DFT results

- NaZnP (P4/nmm), uniaxial [001] strain of -3%: GGA-PBE calculated band gap Eg 0.81 eV
- rock-salt NaF: r2SCAN meta-GGA atomic volume 12.0 Å³/atom [experiment: volume = 12.49 Å³/atom (341 K, diffraction)]
- beta-GaSe (P63/mmc), +1.6% biaxial strain in the (0001) plane: vdW-DF-cx min. optical phonon freq. at Γ (imag. as negative) 13.98 cm^-1
- HgRuP2 (R3m), pressure: 3 GPa: LAK atomic volume 21.1 Å³/atom
- SrCaPbTiO6 (I-4): r2SCAN meta-GGA (remark: doubtful) hole effective mass mh* harmonically averaged over directions 1.741 m_0
- InGaAlP3 (Cm), -3% uniaxial strain along [010]: GGA-PBE (remark: doubtful) me* 0.12 m_0
- Mg2Cd (Cmcm), uniaxial [010] strain of +1.6%: MACE-MPA-0 (machine-learned potential) atomic volume 22.1 Å³/atom
- RuCoPtSi6 (Imm2), (100)-plane biaxial strain: -0.75%: LAK atomic volume 14.2 Å³/atom
- Cs2PdC2 (P-3m1): r2SCAN+D3(BJ)-ATM bulk modulus 33 GPa
- CsCl-type CsBr: GGA-PBEsol enthalpy of formation -2.11 eV per atom [experiment: formation enthalpy = -394.4 kJ/mol, or -2.044 eV/atom (CsCl type, 298 K)]
- Al2PAs (R3m): PET-OMat-S+D3(BJ) (machine-learned potential) second-order elastic constant C44 37.61 GPa, Voigt-Reuss-Hill Poisson ratio ν_VRH 0.276, HV (empirical estimate) 6.434 GPa, isotropic aggregate VP 6.678 km s⁻¹, polycrystalline shear wave velocity 3.712 km s⁻¹, Debye temperature from elastic constants 442.9 K
- CrFeRh2 (Pmmm): SevenNet-0 (machine-learned potential) (remark: doubtful: it relaxed to a cell whose proportions differ from the given one's by over 8%) atomic volume 13.7 Å³/atom
- κ-Al2O3, (001)-plane biaxial strain: -1%: r2SCAN+D3(BJ)-ATM hole effective mass mh* harmonically averaged over directions 3.066 m_0, E_strain 2.676 meV atom⁻¹, mean in-plane stress σ∥ (positive = tensile) -4.847 GPa
- K2TaNbO6 (Fm-3m): GGA-PBEsol atomic volume 12.7 Å³/atom
- BeS (Fm-3m): GGA-PBEsol average high-frequency dielectric constant 9.205, zero-frequency electronic refractive index (directional average) 3.034, extraordinary minus ordinary refractive index 0.000
- BaCuInH6 (F-43m): PET-OMat-S (machine-learned potential) min. optical phonon freq. at Γ (imag. as negative) 122.1 cm^-1